Q: What does RPBE give for scheelite-type lead molybdate (remark: from a calculation that gave no moduli)?
A: The elastic constant C11 is 72.8 GPa, the elastic constant C12 is 55.0 GPa, the elastic constant C13 is 39.1 GPa, the elastic constant C33 is 66.7 GPa, the elastic constant C44 is 15.0 GPa and the elastic constant C66 is 21.2 GPa.
In experiments on it, the C11 is 108 GPa (single crystal, 293 K), the C12 is 63.2 GPa (single crystal, 293 K), the C13 is 52.8 GPa (experiment of Coquin 1971), the C33 is 95 GPa (wulfenite, single crystal, 298 K), the C44 is 26.7 GPa (experiment of Coquin 1971) and the C66 is 33.7 GPa (wulfenite, 298 K).

Task: estimate the revTPSS result for inverse spinel magnesium indium sulfide (No. 74) (remark: in the model cell's axes, which needn't be the real crystal's).
Answer: elastic constant C11 119 GPa, elastic constant C12 36.4 GPa, elastic constant C13 61.4 GPa, elastic constant C33 88.6 GPa, elastic constant C44 37.9 GPa and elastic constant C66 13.8 GPa

Task: estimate the BEEF-vdW result for orthorhombic Re3B (No. 63) (remark: from a calculation that gave no moduli).
Answer: elastic constant C11 579 GPa, elastic constant C12 255 GPa, elastic constant C13 252 GPa, elastic constant C33 540 GPa, elastic constant C44 -35.5 GPa and elastic constant C66 231 GPa

Q: What does r2SCAN meta-GGA give for SiB6 (Pm-3m) (remark: from a calculation that gave no moduli)?
A: The elastic constant C11 is 417 GPa, the elastic constant C12 is 22.8 GPa, the elastic constant C13 is 22.8 GPa, the elastic constant C33 is 417 GPa, the elastic constant C44 is -13.3 GPa and the elastic constant C66 is -13.3 GPa.